Computed values

Task: estimate the PET-OMat-S (machine-learned potential) result for Ti7CN6 (space group R-3m).
Answer: volume 9.7 A^3/atom

Task: estimate the HSE06 hybrid DFT result for rhombohedral LiLa2FeO6 (space group R-3) ((0001) plane strained biaxially by -2.4%).
Answer: largest local magnetic moment (spin contribution) 2.553 μ_B

Q: What does GW (G0W0@PBE) give for Al3PAs2 (space group P3m1)?
A: The computed E_g (direct) is 2.865 eV.

Q: What does LDA (VWN) give for tetragonal K2PdF4 (space group P4/mmm)?
A: The computed band-gap energy is 1.34 eV.

Task: estimate the DFT-LDA result for trigonal GeSc4Te7 (space group P-3m1) (remark: doubtful: it includes the strain energy of another functional's geometry).
Answer: ΔE_f -0.98 eV per atom

When unstrained Cu2FeSnS4 (I-42m) is measured, the volume is 19.91 Å³/atom (diffraction).
Task: estimate the PET-OMat-S (machine-learned potential) result for stannite Cu2FeSnS4 ([110] axis strained uniaxially by +3%).
Answer: volume 20.2 A^3/atom

Q: What does SevenNet-l3i5 (machine-learned potential) give for La2ScO2 (space group I4/mmm)?
A: The bulk modulus B_0 is 34 GPa.

Q: What does PBE0 give for Mg2Hg3S4Se (space group R3m)?
A: The computed band-gap energy is 1.86 eV.

Q: What does DFT (PBE) give for CuAl2CGe (space group P3m1)?
A: The ΔE_f is 0.26 eV per atom.

Task: estimate the SevenNet-0 (machine-learned potential) result for rhombohedral Hf2Nb2CrN5 (space group R3m) ((0001) plane strained biaxially by -3%).
Answer: E(ε) − E(0) 14.47 meV atom⁻¹ and mean in-plane stress σ_∥ (positive = tensile) -6.913 GPa

Task: estimate the PET-MAD-S 1.6 (machine-learned potential) result for hexagonal ordered Mg0.5Zn0.5 (space group P-6m2) ((0001) plane strained biaxially by +0.75%).
Answer: E(ε) − E(0) 0.622 meV atom⁻¹ and mean in-plane stress σ_∥ (positive = tensile) 0.729 GPa

Q: What does rVV10 give for trigonal ZrSi3C2Ge2 (space group P3m1)?
A: The volume is 15.7 A^3/atom.

Task: estimate the DFT (PBE) result for zincblende NiO.
Answer: net magnetization 0.91 μ_B/atom

Q: What does DFT (PBEsol) give for hexagonal ordered Ge0.75Si0.25 (space group P-6m2) ([0001] axis strained uniaxially by +1%)?
A: The E(ε) − E(0) is 1.050 meV atom⁻¹ and the axial stress under uniaxial loading (tensile positive) is 1.600 GPa.

Task: estimate the DFT-LDA result for beta-Li3N (space group P63/mmc) ((10-10) plane strained biaxially by +0.75%).
Answer: E(ε) − E(0) 0.300 meV atom⁻¹ and mean in-plane stress σ_∥ (positive = tensile) 1.304 GPa

Q: What does DFT (PBEsol) give for monoclinic SrCaCd4Bi4 (space group P2/m) (under biaxial strain of +3% in the (001) plane, other dimensions fixed)?
A: The computed band-gap energy is 0.00 eV.